Calculated properties

Compound & Space group & System & Method & Remark & Result & lab value \\
\hline
gallium-I & - & (100) plane strained biaxially by -0.5% & SevenNet-0 (machine-learned potential) & doubtful: it relaxed to a cell whose proportions differ from the given one's by over 8% & softest optical mode frequency at q = 0 (negative if unstable) 58.59 cm-1 & - \\
AsNa$_{6}$PSe$_{8}$ & P$\bar{4}$, tetragonal & - & MACE-MPA-0 (machine-learned potential) & doubtful & mean atomic volume 25.8 Å³ per atom & - \\
ordered Sn$_{0.5}$Ge$_{0.5}$O$_{2}$ & Immm, orthorhombic & - & r2SCAN & - & formation energy -1.79 eV atom⁻¹ & - \\
rock-salt CaO & Fm-3m & - & r2SCAN+D3(BJ) & - & mean atomic volume 13.7 Å³ per atom & volume 13.95 Å³/atom (298 K, diffraction) \\
AgAl & R$\bar{3}$m, rhombohedral & - & PBE & - & near-Fermi-level density of states (DOS, window half-width ≈ 0.2 eV) 0.343 states/eV per atom; avg. Fermi velocity v$_{F}$ 9.434 10⁵ m/s & - \\
silicon dioxide (SiO$_{2}$) & C2/m, monoclinic & - & PBE & doubtful: it includes the strain energy of another functional's geometry & formation energy -2.44 eV atom⁻¹ & SiO2 (alpha, P3121): formation enthalpy -910.94 kJ/mol (298 K) \\
AlCr$_{2}$NbSe$_{6}$ & R3, rhombohedral & (0001) plane strained biaxially by +1.5% & PET-OMat-S (machine-learned potential) & - & strain energy 3.032 meV/atom; average in-plane normal stress (+ tensile, − compressive) 1.465 GPa & - \\
spinel cadmium chromium sulfide & Fd$\bar{3}$m, cubic & magnetic ordering: ferromagnetic & r2SCAN & - & calculated band gap E$_{g}$ 1.03 eV & CdCr2S4 (spinel, Fd-3m): optical gap 1.57 eV (optical measurements) \\
Ge$_{2}$Ni$_{3}$PtSi$_{2}$ & Pm, monoclinic & - & SevenNet-l3i5 (machine-learned potential) & - & softest optical mode frequency at q = 0 (negative if unstable) 83.99 cm-1 & - \\
CaNa$_{3}$Se$_{4}$Y & P$\bar{4}$3m, cubic & - & PBEsol & - & formation energy -1.23 eV atom⁻¹ & - \\
Zr4Mo2BN & P-3m1 & - & PBE & - & mean atomic volume 16.5 Å³ per atom & - \\
2H-silicon carbide & - & hexagonal wurtzite as starting point & GFN1-xTB (tight binding) & - & total energy with respect to the P3m1 structure 22.94 meV/atom & - \\
Co$_{3}$Mn & P4/mmm, tetragonal & (001) plane strained biaxially by -1% & PBEsol & doubtful & near-Fermi-level density of states (DOS, window half-width ≈ 0.2 eV) 1.104 states/eV per atom & - \\
MnB2ZrO6 & R-3 & - & mBJ & - & net magnetization 0.50 μB per atom & - \\
Al$_{2}$InN$_{4}$Y & Pmmm, orthorhombic & at 7.5 GPa & PET-OMat-S (machine-learned potential) & - & mean atomic volume 11.2 Å³ per atom & - \\
NbWSn2S8 & Pmm2 & - & LDA & - & near-Fermi-level density of states (DOS, window half-width ≈ 0.4 eV) 0.412 states/eV per atom & - \\